Calculated properties

When a neutral W vacancy (site 2 of 2) in Ta3W4 (R3) (35-atom cell) is calculated with r²SCAN+D3(BJ), the electronic DOS in a window of about ±0.4 eV centered on the Fermi energy is 0.640 states/eV per atom.
When the (101) face of tetragonal Fe<sub>2</sub>CsAs<sub>2</sub> (#139) (3.6 Å thick) is calculated with DFT (PBEsol), the computed band-gap energy is 0.00 eV. In experiments on bulk Fe2CsAs2 (122-type iron pnictide, I4/mmm), the band gap is 0 eV (metallic, no gap).